Simulation summary

α-cesium antimony chloride (P321), under biaxial strain of -2.25% in the (11-20) plane by SevenNet-0+D3(BJ) (machine-learned potential) => atomic volume 32.9 Å³/atom; vs experimental value: unstrained Cs3Sb2Cl9 (P321): volume = 33.68 Å³/atom (diffraction)
Ba2OS (R-3m) by PET-OMat-S (machine-learned potential) => atomic volume 27.4 Å³/atom